Formula; Space group; Case; experiment; Theory; Remark; Result
ordered Ga0.875Al0.125N; #8; -; -; r²SCAN; -; volume 11.3 Å^3/atom
ZrGeO4; #12; -; -; r²SCAN; -; "mass density 4.840 g/cm3; mean NN distance 1.841 angstrom; a-axis length 12.19 angstrom; unit cell dimension b 3.857 angstrom; lattice parameter c 7.165 angstrom; ∠(a, c) of the conventional cell 111.8 degrees"
skippenite (Bi2Se2Te); -; +3.6% strain along the [0001] axis, no transverse cell relaxation; -; LDA; -; m_e* 0.13 mₑ
Au7Ni3; #12; -; -; EAM (force field); -; lowest zone-center optical phonon frequency (negative if imaginary) 40.13 cm⁻¹
C14H9I; Pnma; -; -; DD-RSH-CAM; -; calculated minimum direct energy gap 4.264 eV
Cu3SbS4; P-43m; P-43m order; Cu3SbS4 (I-42m): volume 19.55 Å³/atom (diffraction); r²SCAN; -; volume 19.4 Å^3/atom
V4W4Sn; #44; -; -; r²SCAN; -; distance from tin to the furthest atom in its first coordination sphere 3.271 angstrom
FeCoAl2; #139; -; -; RPA@PBEsol; doubtful: it includes the strain energy of another functional's geometry; total energy minus that of the P4/mmm configuration in which 33% of pairs are unlike 14.11 meV per atom
NaLaRuH6; F-43m; -; -; GGA-PBEsol; -; volume 10.4 Å^3/atom
Gd3In5O12; #230; -; -; PBEsol+U; -; maximum local spin moment 6.852 Bohr magnetons
K2InSbI6; #146; -; -; r²SCAN; -; direction-averaged hole mass m_h (harmonic mean) 0.143 mₑ
MgCdMn4S2Se4; P1; -; -; MACE-MPA-0 (machine-learned potential); "not the ground state; without LO-TO splitting"; highest-frequency Γ mode without LO–TO splitting 295 cm⁻¹